With r2SCAN+rVV10, we obtain for the silver cadmium gallium sulfide AgCdGaS₃ (space group Cm, no. 8) a bulk modulus of 67 GPa.
With r2SCAN meta-GGA, we obtain for the sodium lead fluoride NaPbF₃ (space group R3c, no. 161) a density of 6.04 g/cm³, an energy above competing phases of 19 meV/atom and a cohesive energy of 4.00 eV/atom.
Calculations on the Co-Mn-Sn compound Co₂MnSn (space group F-43m, no. 216) (double counting: fixed, bands: pbesol, kelvin: 600) with PBEsol+DMFT at 600 K with a fixed double counting, paramagnetic yield a paramagnet's gap by DMFT of 0.0 eV, a paramagnet's largest lasting local moment along one axis by DMFT of 3.19 μB and a largest instantaneous local moment along one axis by DMFT of 3.40 μB.
With r2SCAN meta-GGA, we obtain for the vanadium iron cobalt germanide VFeCoGe (space group F-43m, no. 216) a density of 8.49 g/cm³, an energy above competing phases of 112 meV/atom, a cohesive energy of 4.67 eV/atom and a states at Fermi level of 0.30 per eV per atom.
With r2SCAN meta-GGA, we obtain for the Co-Al compound CoAl₂ (space group Fd-3m, no. 227) (remark: the crystal is unstable) an energy given off on taking up F2 of 10.25 eV per molecule.
With HSE06 hybrid DFT, we obtain for Na₂CaS₂O₈ (space group C2/c, no. 15) a calculated least direct gap of 7.75 eV.
Calculations on the strontium zinc germanide SrZnGe₂ (space group Cmcm, no. 63) with r2SCAN meta-GGA yield a formation energy of -0.46 eV per atom.
With r2SCAN meta-GGA, we obtain for the (100) facet of Mn-In compound MnIn₄ (space group Im-3m, no. 229) a surface energy of 0.76 J/m².
Calculations on Sb₂TeSe₂ (space group C2/m, no. 12) with r2SCAN meta-GGA yield a formation energy of -0.23 eV per atom.
Calculations on the sodium silver phosphide Na₂AgP (space group Cmcm, no. 63) with r2SCAN meta-GGA yield a formation energy of -0.43 eV per atom.
Calculations on Ti₄C₃Bi (space group R-3m, no. 166) with r2SCAN meta-GGA (remark: the magnetic order is undecided) yield a magnetic moment of 0.00 μB per atom.
With r2SCAN meta-GGA, we obtain for the (20-1) facet of calcium zinc silicide Ca₂ZnSi (space group P2₁/m, no. 11) a work function of 2.76 eV.
Calculations on the (001) facet of Mn-Tl compound MnTl₃ (space group P4₂/mnm, no. 136) with r2SCAN meta-GGA yield a surface energy of 0.53 J/m².
Calculations on the lithium silver fluoride Li₄AgF₅ (space group R-3m, no. 166) with r2SCAN meta-GGA yield a formation energy of -2.75 eV per atom.
Calculations on the copper chromium zirconium selenide CuCrZrSe₄ (space group Imma, no. 74) with r2SCAN meta-GGA yield a shear modulus of 31 GPa and a Young's modulus of 81 GPa.
Calculations on Heusler SnTiCo₂ with PBEsol+Gutzwiller yield a mass enhancement by the Gutzwiller approximation of 1.23, an electronic heat capacity coefficient γ by the Gutzwiller approximation, per formula unit of 12.4 mJ/(mol K²) and a root-mean-square local moment along one axis by the Gutzwiller approximation, on the most magnetic site of 1.49 μB.
With r2SCAN meta-GGA, we obtain for rock-salt YSb (space group Fm-3m) a volume of 29.9 Å³ per atom. As measured, YSb (Fm-3m) has a volume of 29.28 Å³/atom (diffraction).
Calculations on Ti₈C₃N₂ (space group C2/m, no. 12) with r2SCAN+DMFT at 600 K with a fixed double counting, paramagnetic yield a paramagnet's gap by DMFT of 0.0 eV and a mass enhancement by DMFT of 1.15.
With HSE06 hybrid DFT, we obtain for Ba2(O2)F2 (space group C2/m) a calculated band gap of 5.03 eV.
Calculations on the Mn-Co compound MnCo (space group Pm-3m, no. 221) with the RPA on formation and cohesion (on r2SCAN's orbitals) (remark: from α-Mn and ferromagnetic hcp Co) yield a formation energy by the RPA of 0.01 eV per atom.
With r2SCAN meta-GGA, we obtain for a (103)-oriented CuZrSiAs surface (space group P4/nmm, no. 129) a work function of 4.25 eV.
With r2SCAN meta-GGA, we obtain for the (112) facet of vanadium manganese boride VMn₂B₄ (space group Immm, no. 71) a work function of 4.77 eV.
Calculations on the aluminum selenide Al₂Se₃ (space group Cc, no. 9) with r2SCAN meta-GGA yield a formation energy of -1.01 eV per atom. Experimentally, it has a formation enthalpy of -566.9 kJ/mol (monoclinic, 298.15 K).
Calculations on InPS₄ (space group I-4, no. 82) with HSE06 hybrid DFT yield a calculated least direct gap of 3.62 eV. Measurements on InPS4 (I-4) find a band gap of 3.44 eV.
Calculations on the titanium molybdenum carbide Ti₄MoC₅ (space group P6₃/mmc, no. 194) with r2SCAN meta-GGA yield a volume of 10.1 Å³ per atom.
Calculations on the lanthanum yttrium oxide LaYO₃ (space group Ibca, no. 73) with HSE06 hybrid DFT yield a magnetic moment of 0.00 μB per atom.
With AFQMC on the volume (with the RPA's size correction), we obtain for the silver aluminum sulfide AgAl₅S₈ (space group F-43m, no. 216) a bulk modulus by AFQMC of 93.8 GPa, a volume by AFQMC of 18.35 Å³ per atom and a correction by AFQMC to the volume of -0.9 %.
With r2SCAN meta-GGA, we obtain for the Fe-Co compound Fe₇Co₂ (space group P-3m1, no. 164) a density of 8.22 g/cm³, an energy above competing phases of 11 meV/atom, a cohesive energy of 4.78 eV/atom and a states at Fermi level of 0.33 per eV per atom.
Calculations on Ca₄AsCl₅ (space group Cmmm, no. 65) with HSE06 hybrid DFT yield a calculated band gap of 2.80 eV.
Calculations on the gadolinium nickel boride GdNi₂B₂ (space group C2/c, no. 15) with r2SCAN meta-GGA yield a volume of 12.2 Å³ per atom.
With r2SCAN meta-GGA, we obtain for L12 Pd₃Mn (space group Pm-3m, no. 221) a calculated band gap of 0.00 eV.
With r2SCAN meta-GGA, we obtain for the iron palladium nitride FePd₅N (space group Cmmm, no. 65) a formation energy of 0.05 eV per atom.